Formula & Symmetry & System & Method & Remark & Result & measured \\
\hline
Ag1 Ga2 Mg6 & P-62m, hexagonal & - & hybrid DFT (HSE06) & - & average DOS within approximately ±0.2 eV of the Fermi level 0.323 states/eV per atom; VRH shear modulus G 26.99 GPa; aggregate Young's modulus Y (VRH) 68.48 GPa; elastic constant C$_{11}$ 104.0 GPa; elastic constant C$_{12}$ 25.72 GPa; elastic constant C$_{13}$ 32.57 GPa & - \\
CrRuGa & P3m1 & - & MS2 & - & average DOS within approximately ±0.2 eV of the Fermi level 0.624 states/eV per atom; spin polarization around the Fermi energy -11.12 %; maximum site-projected spin moment 2.910 μB & - \\
Ta7 W1 & Cmmm, orthorhombic & - & DFT (r2SCAN) & - & average DOS within approximately ±0.2 eV of the Fermi level 1.151 states/eV per atom & - \\
Hg7Ag2 & P-31m & on the lattice of Au7Ag2 & rSCAN & - & average DOS within approximately ±0.2 eV of the Fermi level 0.291 states/eV per atom & - \\
C4 Si1 Ta1 Ti2 & P3m1, trigonal & ε$_{biax}$ = -4.5% in the (10-10) plane & AM05 & - & average DOS within approximately ±0.2 eV of the Fermi level 0.267 states/eV per atom & - \\
C11b molybdenum digermanide & - & +2.4% (100) biaxial strain, out-of-plane dimension fixed & MS2 & - & average DOS within approximately ±0.2 eV of the Fermi level 0.219 states/eV per atom; Fermi velocity averaged over the Fermi surface 3.739 10⁵ m/s & - \\
hcp cobalt metal & - & - & rSCAN & - & average DOS within approximately ±0.2 eV of the Fermi level 0.819 states/eV per atom; Fermi velocity averaged over the Fermi surface 3.902 10⁵ m/s; spin polarization around the Fermi energy -69.49 %; maximum site-projected spin moment 1.776 μB & ordered moment 1.71 μB (powder, for Co) \\
Au6 La1 Si2 & P4/mmm, tetragonal & - & r2SCAN+rVV10 & - & average DOS within approximately ±0.2 eV of the Fermi level 0.361 states/eV per atom & - \\
Hf3 In3 Ti2 & Immm, orthorhombic & - & r2SCAN+SOC & - & average DOS within approximately ±0.2 eV of the Fermi level 0.742 states/eV per atom & - \\
AuCd2SnBi & P3m1 & - & HSE12s & - & average DOS within approximately ±0.2 eV of the Fermi level 0.447 states/eV per atom & - \\
Co3Ir2Si5 & C2/m & - & DFT-LDA & - & average DOS within approximately ±0.2 eV of the Fermi level 0.508 states/eV per atom & - \\
ordered SnSe$_{0.5}$Te$_{0.5}$ & P4/mmm, tetragonal & in the unit cell of Ge$_{2}$SeTe & LDA (VWN) & - & average DOS within approximately ±0.2 eV of the Fermi level 0.140 states/eV per atom & - \\
Ir3Si & I4/mcm & - & DFT (PBEsol) & - & average DOS within approximately ±0.2 eV of the Fermi level 0.556 states/eV per atom & - \\
As4 Be1 Pb2 Zn1 & I-42m, tetragonal & in the unit cell of BeZnSn$_{2}$As$_{4}$ & hybrid DFT (HSE06) & - & average DOS within approximately ±0.2 eV of the Fermi level 0.020 states/eV per atom & - \\
HfTi5Ga4 & P4/m & on the lattice of HfTi5Si4 & WC & - & average DOS within approximately ±0.2 eV of the Fermi level 1.236 states/eV per atom & - \\
Ni5 Rh4 Ru1 & P3m1, trigonal & ε$_{biax}$ = +0.75% in the (0001) plane & DFT (r2SCAN) & - & average DOS within approximately ±0.2 eV of the Fermi level 1.343 states/eV per atom; spin polarization around the Fermi energy -36.31 %; maximum site-projected spin moment 1.003 μB; E(ε) − E(0) 1.979 meV atom⁻¹; mean biaxial stress (tension positive) 3.275 GPa & - \\
Al1 Ga2 Mn5 & I4/mmm, tetragonal & - & HISS & not the ground state & average DOS within approximately ±0.2 eV of the Fermi level 0.402 states/eV per atom; spin polarization around the Fermi energy -43.66 %; maximum site-projected spin moment 3.665 μB & - \\
TaCoNi2 & Amm2 & +3% biaxial strain in the (001) plane & LDA (VWN) & - & average DOS within approximately ±0.2 eV of the Fermi level 0.468 states/eV per atom & - \\
Hg2 Mg2 Sn1 Te5 & R3m, rhombohedral & - & hybrid DFT (HSE06) & - & average DOS within approximately ±0.2 eV of the Fermi level 0.118 states/eV per atom & - \\
hcp columbium & - & - & mBEEF & - & average DOS within approximately ±0.2 eV of the Fermi level 1.326 states/eV per atom; Fermi velocity averaged over the Fermi surface 5.146 10⁵ m/s & - \\
Ti2Rh2Co2ZnAl & P-4m2 & - & DFT (PBEsol) & - & average DOS within approximately ±0.2 eV of the Fermi level 0.605 states/eV per atom; VRH shear modulus G 64.80 GPa; aggregate Young's modulus Y (VRH) 176.1 GPa; elastic constant C$_{11}$ 326.1 GPa; elastic constant C$_{12}$ 107.5 GPa; elastic constant C$_{13}$ 188.7 GPa & - \\
Al1 Co6 & R-3, rhombohedral & - & DFT (r2SCAN) & - & average DOS within approximately ±0.2 eV of the Fermi level 0.970 states/eV per atom; spin polarization around the Fermi energy -69.63 %; maximum site-projected spin moment 1.903 μB & - \\
Au3 Cu7 & C2/m, monoclinic & uniaxial strain ∥ [100]: +2.4% & BEEF-vdW & - & average DOS within approximately ±0.2 eV of the Fermi level 0.279 states/eV per atom & - \\
Co1 Ir1 & I4$_{1}$/amd, tetragonal & - & DFT-LDA & - & average DOS within approximately ±0.2 eV of the Fermi level 1.314 states/eV per atom; Fermi velocity averaged over the Fermi surface 3.620 10⁵ m/s; spin polarization around the Fermi energy -19.14 %; maximum site-projected spin moment 0.589 μB & - \\